Simulation summary

Mg4HgPbSe4Te2 (space group #8), -1.5% biaxial strain in the (010) plane / SCAN+rVV10 / directionally averaged hole effective mass (harmonic mean) 1.247 mₑ
LaAgZn2Si (space group #44) / PET-OMAD-S (machine-learned potential) / Voigt–Reuss–Hill shear modulus 40.15 GPa / Young's modulus (Voigt–Reuss–Hill average) 104.1 GPa / Poisson's ratio (Voigt–Reuss–Hill average) 0.297 / vL (polycrystal) 4.407 km/s / S-wave velocity of the polycrystalline material 2.370 km/s / θD from elastic constants 296.1 K
Ag2SiTe3 (space group #8), +4.5% shear strain between [100] and [010] / r²SCAN / density of states N(E) averaged over approximately EF ± 0.4 eV 0.361 states/eV per atom / total energy per atom referenced to zero strain 0.910 meV per atom / shear stress 0.217 GPa
wurtzite-derived Zn2PN3, +1% biaxial strain in the (001) plane / r²SCAN / total energy per atom referenced to zero strain 2.509 meV per atom / mean in-plane normal stress in the tension-positive convention 3.937 GPa
Al2SeSCl2 (space group #6), -2.4% uniaxial strain along [010] / MN12-SX / me* 0.51 mₑ
γ-TiAl (space group P4/mmm), -0.5% uniaxial strain along [001] / HSE06 / density of states N(E) averaged over approximately EF ± 0.2 eV 0.554 states/eV per atom / average band velocity magnitude at EF 5.436 10⁵ m/s / total energy per atom referenced to zero strain 0.237 meV per atom / applied uniaxial stress (σ > 0 for tension) -0.882 GPa
Nb2TaVSi4Sb4 (space group #107) / r²SCAN / density of states N(E) averaged over approximately EF ± 0.4 eV 0.222 states/eV per atom
V2Sn3S2Se8 (space group #156) / r²SCAN+rVV10 / density of states N(E) averaged over approximately EF ± 0.4 eV 0.360 states/eV per atom / DOS spin polarization near EF 72.37 % / maximum site-projected spin moment 1.516 μ_B
ScOCl (space group Pmmn) / r²SCAN+D3(BJ) / lattice parameter along the a axis 3.465 Å / b-axis length 3.956 Å / lattice constant c 8.062 Å / calculated density 2.897 g/cc / ⟨dNN⟩ 2.218 Å; vs lab value: a = 3.466 Å (single crystal, 295 K, single-crystal X-ray diffraction, on the paper's own axes)
CuFeBr2I2 (space group P1), +1% biaxial strain in the (001) plane / HSE06 / theoretical Eg 2.03 eV
AlW7 (space group #123) / GFN1-xTB (tight binding) / Voigt–Reuss–Hill shear modulus 107.8 GPa / Young's modulus (Voigt–Reuss–Hill average) 283.4 GPa / second-order elastic constant C11 444.3 GPa / second-order elastic constant C12 104.3 GPa / second-order elastic constant C13 218.3 GPa / second-order elastic constant C33 327.2 GPa
Al2S3 (space group #15), on the lattice of Al2Se3 / HSE06 (remark: doubtful: a control may not isolate what it is meant to, or may not be quite as described) / theoretical minimum direct band gap 2.548 eV; vs lab value: unstrained Al2S3 (α, P61): band gap 4.1 eV (300 K)
SnSc2Se4 (space group R-3m) / r²SCAN+rVV10 / me* 1.03 mₑ
Ge3SiC2 (space group #8) / r²SCAN / density of states N(E) averaged over approximately EF ± 0.2 eV 0.059 states/eV per atom
MnRh2Al4 (space group R-3m) / mBEEF / density of states N(E) averaged over approximately EF ± 0.2 eV 0.298 states/eV per atom / DOS spin polarization near EF -29.79 % / maximum site-projected spin moment 3.445 μ_B
AgH2OCl (space group #51), +1% biaxial strain in the (001) plane / r²SCAN / energy at which optical absorption first reaches 10 per micrometre 4.369 eV / reflectance at 589 nm 9.198 % / real refractive index (589 nm) 1.871 / k at 589 nm 0.002 / real refractive index (193 nm) 1.970 / k at 193 nm 0.562
TiNiCu2 (space group F-43m) / r²SCAN / density of states N(E) averaged over approximately EF ± 0.2 eV 0.784 states/eV per atom / average band velocity magnitude at EF 3.538 10⁵ m/s / Voigt–Reuss–Hill shear modulus 38.09 GPa / Young's modulus (Voigt–Reuss–Hill average) 106.5 GPa / ΔE (vs. P4/nmm phase) 31.30 meV per atom / Poisson's ratio (Voigt–Reuss–Hill average) 0.397
Pd3Fe2Co (space group #8) / PBEsol / magnetization M 1.40 μ_B/atom
high-pressure clinoenstatite (MgSiO3) (space group C2/c), +2% biaxial strain in the (100) plane / PET-MAD-S 1.6 (machine-learned potential) / total energy per atom referenced to zero strain 5.563 meV per atom / mean in-plane normal stress in the tension-positive convention 3.957 GPa
ZrAlNi6 (space group #123) / MACE-MPA-0 (machine-learned potential) (remark: without LO-TO splitting) / highest optical phonon frequency at Γ 282 cm⁻¹
TiMoTaC3 (space group #5) / r²SCAN / mean atomic volume 10.6 Å3/atom
BaCaFeN2 (space group #12) / PBEsol / density of states N(E) averaged over approximately EF ± 0.2 eV 0.341 states/eV per atom / DOS spin polarization near EF 30.43 % / maximum site-projected spin moment 1.289 μ_B
NbPd2CoSi4 (space group #6) / LDA / density of states N(E) averaged over approximately EF ± 0.2 eV 0.381 states/eV per atom
pyrochlore Sc2Si2O7 (space group #227), +4.5% shear strain between [001] and [110] / SCAN / theoretical Eg 4.20 eV
NiSi2 (space group #225) / PBEsol+SOC / density of states N(E) averaged over approximately EF ± 0.2 eV 0.297 states/eV per atom / average band velocity magnitude at EF 6.517 10⁵ m/s
Ni2CrAl3O8 (space group #166) / PET-OMat-S (machine-learned potential) / Voigt–Reuss–Hill shear modulus 68.98 GPa / Young's modulus (Voigt–Reuss–Hill average) 183.7 GPa / second-order elastic constant C11 290.9 GPa / second-order elastic constant C12 110.7 GPa / second-order elastic constant C13 123.7 GPa / second-order elastic constant C33 341.4 GPa
Ti2SiGeO8 (space group I-4m2) / PBEsol / me* 3.83 mₑ
Sc6TeO12 (space group #148), at 12 GPa / PBEsol / energy at which optical absorption first reaches 10 per micrometre 4.704 eV / reflectance at 589 nm 15.24 % / real refractive index (589 nm) 2.281 / k at 589 nm 0.000 / real refractive index (193 nm) 2.751
LuFe2 (space group #227) / PBEsol / theoretical Eg 0.00 eV
L12 FePt3 (space group Pm-3m), +0.8% uniaxial strain along [111] / MACE-MPA-0 (machine-learned potential) (remark: not the ground state) / mean atomic volume 15.0 Å3/atom; vs lab value: unstrained FePt3 (Pm-3m): volume 14.42 Å³/atom (diffraction)
Zr5PtFe4 (space group #123), spins alternating (100) planes / r²SCAN / density of states N(E) averaged over approximately EF ± 0.4 eV 0.653 states/eV per atom / maximum site-projected spin moment 1.393 μ_B
Ti4MoPt3 (space group #123), on the lattice of Ti4MoCo3 / PBEsol / density of states N(E) averaged over approximately EF ± 0.2 eV 1.048 states/eV per atom